DFT results

compound  space group  system  method  remark  result  experiment
BaSnTi₂O₆  Amm2, #38  -  SevenNet-l3i5+D3(BJ) (machine-learned potential)  -  ΔEf -2.75 eV/atom  -
calcium magnesium silicide (CaMgSi)  Pnma, #62  under uniaxial strain of +2.4% in the [001] direction  r2SCAN  -  lowest zone-center optical phonon frequency (negative if imaginary) 126.6 cm-1  -
Sc₂Zn₃Sb₄  P4̄3m, #215  external pressure of 1 GPa  HSE06  -  calculated band gap Eg 1.16 eV  -
B2NP  P3m1  +0.5% uniaxial strain along [1-100]  PBEsol  -  strain energy 0.280 meV per atom; axial stress under uniaxial loading (tensile positive) 2.146 GPa  -
WMoTe₄  P3m1, #156  -  LDA  doubtful: it includes the strain energy of another functional's geometry  energy relative to the ordered P3̄m1 structure 0.303 meV per atom  -
WMo₃  P2/m, #10  -  MACE-MPA-0 (machine-learned potential)  -  ΔEf 0.00 eV/atom  -
GaScO₃  R32, #155  at the lattice parameters of GaAlO₃  r2SCAN  -  calculated minimum direct energy gap 5.466 eV  -
Co₅Pd  P3̄m1, #164  under uniaxial strain of -2.4% in the [11̄00] direction  PBEsol  -  magnetic moment per atom 1.40 μB per atom  -
Cs₂PbCdCl₆  P4/mmm, #123  ε_biax = -0.5% in the (001) plane  PBEsol  -  relative change in the (001) interplanar spacing 0.209 %  -
3R-copper indium oxide  -  ε_biax = +2.25% in the (0001) plane  PBE0  -  calculated minimum direct energy gap 3.061 eV  -
Nb₃W₃C₅  Cm, #8  under uniaxial strain of +1.6% in the [100] direction  PBE  -  longest center-to-vertex distance in the W coordination polyhedron 2.231 Å; strain averaged over the two transverse directions -0.410 %  -
RbKH₄N₂  Pm, #6  under uniaxial strain of +1.5% in the [100] direction  GW (G0W0@PBEsol)  -  calculated band gap Eg 4.53 eV  -
GeSi3O8  Cmmm  -0.5% biaxial strain in the (001) plane  MACE-MPA-0 (machine-learned potential)  -  strain energy 0.591 meV per atom; direction-averaged in-plane stress σip (positive for tension) -2.245 GPa  -
CdZnO₂  P3m1, #156  -  r2SCAN  -  V/N 14.1 Å3/atom  -
M'-yttrium tantalate  P2/c, #13  shear strain of +6.75% between the [010] and [100] directions  PBE  -  strain energy 11.35 meV per atom; shear component of the stress tensor 4.210 GPa  -
Ba2CaNb3O9  Cmmm  -2% uniaxial strain along [100]  PBEsol  -  longest center-to-vertex distance in the Ba coordination polyhedron 2.954 Å; strain averaged over the two transverse directions 0.649 %  -
HfZr₃O₈  Cmmm, #65  -  PET-OMAD-S+D3(BJ) (machine-learned potential)  -  V/N 12.4 Å3/atom  -
YGaAlN₃  Cm, #8  -  PET-MAD-S 1.6+D3(BJ) (machine-learned potential)  without LO-TO splitting  highest-frequency Γ mode without LO–TO splitting 750 cm-1  -
In₃Al₂BN₆  P31m, #157  -  PBE0@PBE  -  calculated band gap Eg 2.48 eV  -
ScInN₂  Cm, #8  shear strain of +2.4% between the [001] and [010] directions  PET-OMAD-S (machine-learned potential)  -  strain energy 0.944 meV per atom; shear component of the stress tensor 0.846 GPa  -
Ni₃Fe  I4/mmm, #139  -  PBE  -  magnetic moment per atom 1.13 μB per atom  Ni3Fe (Pm-3m): saturation moment per atom = 1.183 μB (magnetic induction)
HSnPO₃  -  two-dimensional crystal, uniaxial strain of +2.25% in the sheet plane, transverse to the shortest primitive vector  SCAN  -  hole effective mass (harmonic mean over directions) 1.945 mₑ  -
MnFeAl₂  P4/mmm, #123  under uniaxial strain of -1.5% in the [100] direction  PET-OMat-S (machine-learned potential)  -  V/N 12.3 Å3/atom  -
Co₂Fe₂Ni  I4mm, #107  -  PBE  -  magnetic moment per atom 1.79 μB per atom  -